Simulation summary

CsYZnSe3 (Cmcm), on the r2SCAN+rVV10 structure / LAK / calculated E_gap 2.8 eV [experimental value: band gap = 2.29 eV (orthorhombic, single crystal, (001) face)]
HgIn2S4 (Fd-3m), on the r2SCAN structure / DD-r2SCANH with spin-orbit coupling / calculated E_gap 1.6 eV [experimental value: band gap = 2.0 eV (spinel, 300 K, direct, optical)]
rhombohedral cadmium dichloride (CdCl2) (#166) / optB86b-vdW / calculated E_gap 3.4 eV [experimental value: band gap = 6.4 eV (single crystal, near-normal-incidence reflectance)]
scheelite-type lead tungsten oxide / HSE06+D3 (remark: D3 may have made this false) / calculated E_gap 4.4 eV [experimental value: band gap = 4.7 eV (thermoluminescence and photocurrent)]
magnesite (MgCO3) (R-3c) / r2SCAN+D3 / calculated E_gap 5.8 eV
tetragonal lead(II) titanate / DFT-HSE06 / calculated E_gap 3.2 eV
beta-cadmium tellurite, using the r²SCAN-relaxed structure / G0W0 from HSE06 / calculated E_gap 4.7 eV [experimental value: CdTeO3 (phase not stated): band gap = 3.9 eV (direct)]
KEuSiS4 (P21) / vdW-DF2 / calculated E_gap 0.0 eV [experimental value: band gap = 1.72 eV]
monoclinic sodium metathioantimonite (#15) / BEEF-vdW / calculated E_gap 1.1 eV [experimental value: optical gap = 1.73 eV (at room temperature, by diffuse reflectance, on a powder)]
tetragonal lanthanum oxytelluride (La2O2Te) (#139) / HSE06, corrected for spin-orbit coupling / calculated E_gap 2.6 eV
tetragonal thallium indium selenide, structure from r2SCAN with the rVV10 vdW correction / G0W0 from r2SCAN / calculated E_gap 1.6 eV [experimental value: band gap = 1.2 eV (indirect)]
marcasite-type osmium diphosphide, using the r²SCAN-relaxed structure / G0W0 from r2SCAN / calculated E_gap 1.2 eV [experimental value: optical gap = 1.2 eV (ceramic, 298 K, diffuse reflectance)]
BeTe (F-43m), on the r2SCAN structure / G0W0 from r2SCAN, plus r2SCAN's shift by spin-orbit coupling / calculated E_gap 3.0 eV [experimental value: band gap = 2.8 eV]
rock-salt silver monochloride / r2SCAN+D4 / calculated E_gap 1.5 eV [experimental value: band gap = 3.2 eV (rock-salt, 300 K, indirect)]
tetragonal Mg3SrSiN4 (#88), using the r²SCAN-relaxed structure / evGW0 / calculated E_gap 4.5 eV [experimental value: band gap = 3.9 eV (approximate)]
alpha-caesium antimony chloride (#150) / BEEF-vdW / calculated E_gap 2.6 eV [experimental value: band gap = 2.96 eV (powder, diffuse reflectance)]
rock-salt holmium(III) nitride / r2SCAN0 (remark: 4f levels left out) / calculated E_gap 1.8 eV [experimental value: HoN (Fm-3m): smallest direct gap = 1.48 eV (film, optical spectroscopy)]
CdSb-type zinc monoarsenide, using the r²SCAN-relaxed structure / evGW0 / calculated E_gap 0.9 eV [experimental value: band gap = 0.9 eV (diffuse reflectance)]
B1 yttrium(III) nitride / DFT-HSE06 / calculated E_gap 1.1 eV [experimental value: band gap = 1.5 eV]
B1 caesium hydride / PBE0 / calculated E_gap 4.0 eV [experimental value: band gap = 4.4 eV (at zero pressure)]
chalcopyrite zinc germanium diphosphide (#122), using the r²SCAN-relaxed structure / HSE06 with spin-orbit coupling / calculated E_gap 1.9 eV [experimental value: band gap = 2.0 eV (single crystal, absorption edge and electroreflectance)]
tetragonal ordered In0.5Al0.5P (#122) / PBE0 / calculated E_gap 3.0 eV [experimental value: In0.5Al0.5P (zincblende random alloy, F-43m): smallest direct gap = 2.6 eV (film, low-temperature optical absorption)]
monoclinic antimony telluride iodide (SbTeI) (#12), structure from r2SCAN with the rVV10 vdW correction / HSE06 with spin-orbit coupling / calculated E_gap 1.1 eV [experimental value: SbTeI (phase not stated): optical gap = 1.25 eV (along c, E parallel to c)]
Ta3N5 (Cmcm), on the r2SCAN structure / G0W0 from HSE06 / calculated E_gap 2.4 eV
natrotantite (Ta4Na2O11), using the r²SCAN-relaxed structure / HISS / calculated E_gap 5.8 eV [experimental value: band gap = 4.1 eV (powder, UV-vis diffuse reflectance)]
α-tricadmium diarsenide (#142) / rVV10 / calculated E_gap 0.0 eV [experimental value: optical gap = 0.08 eV (5 K, infrared reflectivity)]
orthorhombic EuLiPSe4 (#40), structure from r2SCAN with the rVV10 vdW correction / r2SCANh / calculated E_gap 0.8 eV [experimental value: optical gap = 2.0 eV (at an unstated temperature)]
perovskite BaZrS3 (Pnma), on the r2SCAN+rVV10 structure / mBJ / calculated E_gap 1.5 eV [experimental value: band gap = 1.94 eV (powder)]
O'3-NaNiO2 (C2/m) / B3LYP / calculated E_gap 2.4 eV
potassium red bronze (Mo3KO9), geometry optimized at the r²SCAN+U level / HISS / calculated E_gap 1.3 eV
gamma-Ge3N4 (Fd-3m), on the r2SCAN structure / CAM-B3LYP / calculated E_gap 6.4 eV
defect chalcopyrite mercury selenogallate / r2SCAN+D3 / calculated E_gap 1.4 eV [experimental value: band gap = 1.95 eV (300 K, unpolarized, optical absorption)]